Simulation summary

Q: What does SG4 give for RuNiCu₅Al (space group Pmm2)?
A: The R at 589 nm is 62.67 %, the refractive index n (λ = 589 nm) is 3.166, the extinction coefficient k at 589 nm is 4.070, the refractive index n (λ = 193 nm) is 1.394 and the extinction coefficient k at 193 nm is 1.988.

Q: What does rVV10 give for PbNi2Br6 (space group P-31m)?
A: The ΔEf is -0.8 eV per atom.

Q: What does r2SCAN+rVV10 give for Hf₄MoSe₈Te₂ (space group P3m1)?
A: The theoretical electronic band gap is 0.0 eV.

Q: What does DFT-HSE06 give for Ca₂CdSeO₆ (space group Fm3̄m)?
A: The theoretical electronic band gap is 2.6 eV.

Task: estimate the DFT (LDA) result for HfFe₂In (space group P4/mmm).
Answer: magnetic moment per atom 0.2 μ_B/atom

Q: What does EAM (force field) give for PtCo4Ni3 (space group Pmm2) (+2% biaxial strain in the (010) plane)?
A: The E_strained − E_unstrained is 3.753 meV atom⁻¹ and the avg. in-plane stress (+ = tension) is 2.463 GPa.

Q: What does DFT-HSE06 give for CoFeBi₂O₈ (space group Cmmm) (+0.75% biaxial strain in the (100) plane)?
A: The magnetic moment per atom is 0.4 μ_B/atom.

Task: estimate the HSEsol+SOC result for Pd₆AuCu₂Sn₃ (space group Pmmm) (-1.5% biaxial strain in the (010) plane).
Answer: theoretical electronic band gap 0.0 eV

Q: What does DFT-r2SCAN give for Mo3Te4 (space group R-3) (-1% uniaxial strain along [0001])?
A: The lattice constant a is 10.41 Å, the cell parameter along the c axis is 11.79 Å, the ρ_calc is 7.180 g/cm³, the ⟨dNN⟩ is 2.714 Å, the distance from tellurium to the closest atom in its first coordination shell is 2.743 Å and the maximum distance from Te to its first-shell neighbors is 2.891 Å.
Experiment gives unstrained Mo3Te4 (trigonal Chevrel phase, R-3) a = 10.179, c = 11.674 Å (hexagonal setting, diffraction).

Task: estimate the DFT-r2SCAN result for Y₆HgIn₅ (space group Cmmm).
Answer: theoretical electronic band gap 0.0 eV

Task: estimate the DFT-r2SCAN result for BaInO₃ (space group Pm3̄m).
Answer: polycrystalline Poisson's ratio ν (Hill average) 0.295, vL (polycrystal) 5.336 km/s, polycrystalline shear wave velocity 2.877 km/s and ΘD (elastic) 387.1 K

Q: What does DFT-r2SCAN give for CoPSe (space group P2₁3) (on the lattice of CoPS)?
A: The polycrystalline Poisson's ratio ν (Hill average) is 0.225, the vL (polycrystal) is 7.759 km/s, the polycrystalline shear wave velocity is 4.620 km/s and the ΘD (elastic) is 645.5 K.

Q: What does DFT-r2SCAN give for PbSb₂O₆ (space group P3̄1m)?
A: The reciprocal of the direction-averaged inverse hole effective mass is 0.679 m₀.

Q: What does DFT-PBEsol give for Co6Al5Ga3 (space group Pm) (Pm order with 58% unlike pairs)?
A: The cell volume per atom is 13 Å³/atom.

Q: What does DFT-PBEsol give for Mn3FeAl4 (space group P4/mmm)?
A: The density of states N(E) averaged over approximately EF ± 0.2 eV is 0.748 states/eV per atom, the spin polarization near EF is -50.92 %, the largest local magnetic moment (spin contribution) is 2.017 μ_B, the E_MCA (positive: easy axis, negative: easy plane) is 0.100 meV atom⁻¹, the magnetocrystalline anisotropy constant K (K > 0 for an easy axis) is 1.307 MJ/m³ and the orbital magnetic moment of the most magnetic element is 0.044 μ_B.

Q: What does WC give for CaCoAuSi₂ (space group I4̄m2) (remark: doubtful: it includes the strain energy of another functional's geometry)?
A: The ΔEf is -0.5 eV per atom.